{"compound": "orthorhombic zirconium titanium nitride (ZrTiN2)", "space_group": "Cmmm", "system": "+1% equibiaxial strain in (010)", "method": "GGA-PBEsol", "volume [Å³ per atom]": 10.7}
{"compound": "NaYSi2O6", "space_group": "P4/mmm", "method": "SevenNet-l3i5 (machine-learned potential)", "bulk modulus K [GPa]": 215}
{"compound": "hexagonal hafnium zirconium nitride (HfZrN2)", "space_group": "P-6m2", "system": "-1.6% equibiaxial strain in (0001)", "method": "TPSS", "remark": "doubtful", "mean magnitude of the group velocity on the Fermi surface [10⁵ m/s]": 5.055}
{"compound": "trigonal InAl2P2As", "space_group": "P3m1", "system": "[1-100]–[11-20] shear strain: +3.38%", "method": "GGA-PBE", "average distance from each atom to its closest neighbor [Å]": 2.444, "distance from indium to the closest atom in its first coordination shell [Å]": 2.570, "longest In bond length in the first coordination shell [Å]": 2.581}
{"compound": "trigonal silver copper chloride (AgCuCl2)", "space_group": "P3m1", "system": "+1.2% equibiaxial strain in (0001)", "method": "HSE", "calculated direct gap E_g,dir [eV]": 2.070}
{"compound": "monoclinic CoNi3Ge2Si2", "space_group": "Pm", "system": "using the PdNi3Ge2Si2 cell parameters", "method": "GGA-PBEsol", "calculated band gap E_g [eV]": 0.00}
{"compound": "monoclinic CaFe2Si4O12", "space_group": "C2", "method": "MACE-MPA-0 (machine-learned potential)", "remark": "not the ground state", "volume [Å³ per atom]": 11.8}
{"compound": "LaYAl2O6", "space_group": "R32", "system": "+2% biaxial strain in the (0001) plane", "method": "GGA-PBE", "harmonic mean of the directional hole effective masses [m_0]": 0.979, "ΔE vs. the undeformed cell [meV per atom]": 11.03, "mean in-plane stress (negative in compression) [GPa]": 8.256}
{"compound": "antifluorite Li2Se", "method": "PET-OMAD-S+D3(BJ) (machine-learned potential)", "bulk modulus K [GPa]": 37}
{"compound": "monoclinic chromium manganese vanadium oxide (CrMnV2O8)", "space_group": "C2/m", "system": "+1% biaxial (001) strain at constant perpendicular cell length", "method": "LDA", "remark": "doubtful", "density of states N(E) averaged over approximately E_F ± 0.4 eV [states/eV per atom]": 0.336}
{"compound": "orthorhombic Co-Cu compound CoCu3", "space_group": "Cmmm", "system": "uniaxial [100] strain of +3%", "method": "MEAM (force field)", "volume [Å³ per atom]": 11.9}
{"compound": "cubic Li-Ca-Mg compound LiCa2Mg", "space_group": "Fm-3m", "method": "r²SCAN", "density of states N(E) averaged over approximately E_F ± 0.2 eV [states/eV per atom]": 1.019, "mean magnitude of the group velocity on the Fermi surface [10⁵ m/s]": 4.880}
{"compound": "vanadium rhenium sulfide (VReS4)", "system": "sheet, both in-plane lattice constants changed by +2%", "method": "r²SCAN", "calculated band gap E_g [eV]": 0.82}
{"compound": "monoclinic Li4GeCO6", "space_group": "C2", "system": "at a pressure of 16 GPa", "method": "r²SCAN", "volume [Å³ per atom]": 8.3}
{"compound": "trigonal Pd-Cu-Sn-Bi compound PdCuSnBi", "space_group": "P3m1", "system": "using the AuCuSnBi cell parameters", "method": "LAK", "density of states N(E) averaged over approximately E_F ± 0.2 eV [states/eV per atom]": 0.393}
{"compound": "wurtzite AlAs", "space_group": "P63mc", "method": "GGA-PBEsol", "theoretical density [g/cm3]": 3.685, "average distance from each atom to its closest neighbor [Å]": 2.459, "lattice parameter a [Å]": 4.011, "c lattice constant [Å]": 6.593, "average distance from the As site to its 4 nearest neighbors [Å]": 2.462, "experimental value": "AlAs (F-43m): density = 3.79 g/cm³ (298 K)"}
{"compound": "trigonal GaAl2BSb4", "space_group": "P3m1", "method": "PET-MAD-S 1.6 (machine-learned potential)", "minimum optical phonon frequency ω_min at the Γ point (imaginary modes negative) [cm⁻¹]": 43.22}
{"compound": "AlBAs2", "space_group": "I212121", "method": "HSE06@PBE", "calculated band gap E_g [eV]": 1.54}
{"compound": "monoclinic In6P5As", "space_group": "Pm", "system": "+3% equibiaxial strain in (001)", "method": "PET-OMAD-S (machine-learned potential)", "volume [Å³ per atom]": 27.0}
{"compound": "orthorhombic In8P3As5", "space_group": "Amm2", "method": "GGA-PBEsol", "minimum optical phonon frequency ω_min at the Γ point (imaginary modes negative) [cm⁻¹]": 45.57}
{"compound": "rutile TiO2", "space_group": "P42/mnm", "system": "+2% uniaxial strain along [100], other dimensions held", "method": "GGA-PBE", "calculated direct gap E_g,dir [eV]": 1.877, "experimental value": "unstrained TiO2 (rutile, P42/mnm): smallest direct gap = 3.2 eV"}
{"compound": "orthorhombic barium oxide (BaO2)", "space_group": "Pnma", "system": "at a pressure of 3 GPa", "method": "GGA-PBE", "volume [Å³ per atom]": 16.4, "experimental value": "BaO2 (I4/mmm) at ambient pressure: volume = 16.52 Å³/atom (diffraction)"}
{"compound": "tetragonal Zr-Ta compound ZrTa2", "space_group": "I4/mmm", "system": "uniaxial [001] strain of +3%", "method": "GGA-PBEsol", "minimum optical phonon frequency ω_min at the Γ point (imaginary modes negative) [cm⁻¹]": 136.0}
{"compound": "orthorhombic La-Sc-Ta compound La2ScTa", "space_group": "Pmm2", "method": "GGA-PBEsol", "volume [Å³ per atom]": 25.5}